DFT results

HSE run on ScZn3 in P63/mmc finished: DOS near EF (about ±0.2 eV) = 0.347 states/eV per atom
GGA-PBEsol run on trigonal MgYIr2In2 in P-3m1 finished: mean atomic volume = 19.3 A^3/atom
r2SCAN+D4 run on rhombohedral MgTe in R-3m finished: mean atomic volume = 33.4 A^3/atom [experiment: MgTe (P63mc): volume 32.42 Å³/atom (diffraction)]
bond-order (force field) run on sphalerite-type CdTe, -1% biaxial strain in the (110) plane finished: mean atomic volume = 33.7 A^3/atom [experiment: unstrained CdTe (F-43m): volume 34.01 Å³/atom (diffraction)]
PET-MAD-S 1.6+D3(BJ) (machine-learned potential) run on rhombohedral MgHg6Te7 in R3m, -1.6% uniaxial strain along [0001] finished: strain-induced change in total energy = 1.007 meV atom⁻¹, tension-positive uniaxial stress = -0.643 GPa
GGA-PBEsol run on tetragonal BiCuSeO in P4/nmm, at 6 GPa finished: lowest ω_opt(Γ) (< 0 if imaginary) = 68.17 1/cm
r2SCAN+SOC run on tetragonal ordered Hf0.75Zr0.25C in I4/mmm finished: calculated band gap = 0.00 eV
MGGAC run on tetragonal GdFe2Si2 in I4/mmm finished: DOS near EF (about ±0.2 eV) = 0.899 states/eV per atom, spin polarization around the Fermi energy = -45.27 %, highest spin magnetic moment among all atomic sites = 6.866 μB
PET-MAD-S 1.6+D3(BJ) (machine-learned potential) run on monoclinic KLiSnS2 in C2/m, at 4 GPa finished: mean atomic volume = 22.0 A^3/atom
r²SCAN run on monoclinic wolframite-type CuWO4 in P2/c (remark: not the ground state) finished: mean atomic volume = 10.9 A^3/atom [experiment: CuWO4 (P-1): volume 11.02 Å³/atom (diffraction)]
PET-OMat-S (machine-learned potential) run on Hf2GeN in P63/mmc finished: Voigt–Reuss–Hill shear modulus = 81.31 GPa, aggregate Young's modulus Y (VRH) = 209.3 GPa, single-crystal elastic constant C11 = 246.0 GPa, single-crystal elastic constant C12 = 120.0 GPa, single-crystal elastic constant C13 = 120.0 GPa, single-crystal elastic constant C33 = 263.0 GPa
LAK run on GeSn4C in Cm, at 4.5 GPa finished: DOS near EF (about ±0.2 eV) = 0.106 states/eV per atom
r2SCAN+rVV10 run on tetragonal MgNi2Ga in P4/mmm finished: heat of formation = -0.28 eV atom⁻¹
HSE run on tetragonal Sc3Co2Ga in P4/mmm, -3.6% uniaxial strain along [001], other dimensions held finished: DOS near EF (about ±0.2 eV) = 0.333 states/eV per atom, spin polarization around the Fermi energy = 32.30 %, highest spin magnetic moment among all atomic sites = 1.632 μB, tension-positive uniaxial stress = -6.464 GPa
r²SCAN run on rock-salt CaO (remark: without LO-TO splitting) finished: top zone-centre optical mode = 292 1/cm [experiment: highest zone-centre phonon 295 cm⁻¹ (infrared dielectric response)]
HSE06+BSE run on tetragonal Rb4TlF5 in I4 finished: binding energy E_bind of the lowest momentum-direct exciton = 1.647 eV, energy of the first bright exciton = 4.263 eV, real part of the complex refractive index at 589 nm with excitonic effects = 1.718
GGA-PBEsol run on rhombohedral BaSiF6 in R-3 finished: calculated band gap = 7.57 eV
GGA-PBEsol run on rhombohedral HgO in R3m finished: heat of formation = -0.23 eV atom⁻¹ [experiment: HgO (Pnma): formation enthalpy -21.5 kcal/mol (calorimetry)]
HSE run on rhombohedral Sc2In2S in R-3m, -1.5% uniaxial strain along [11-20] finished: DOS near EF (about ±0.2 eV) = 0.491 states/eV per atom, strain-induced change in total energy = 1.421 meV atom⁻¹, tension-positive uniaxial stress = -1.310 GPa
HSEsol run on LaCu2P2 in I4/mmm (remark: without LO-TO splitting) finished: top zone-centre optical mode = 274 1/cm
HSE run on Li2SrTiO4 in I-42m, on the lattice of Li2BaTiO4 finished: calculated lowest direct band-gap energy E_dir = 6.421 eV
EV93 run on monoclinic Ga2O3 finished: calculated band gap = 2.79 eV [experiment: band gap 4.9 eV (direct)]
r2SCAN+D3(BJ) run on orthorhombic Pt2Pd2Zn in Immm finished: DOS near EF (about ±0.2 eV) = 0.933 states/eV per atom
PET-OMAD-S (machine-learned potential) run on orthorhombic In3GaAl2As6 in Pmm2 finished: heat of formation = -0.28 eV atom⁻¹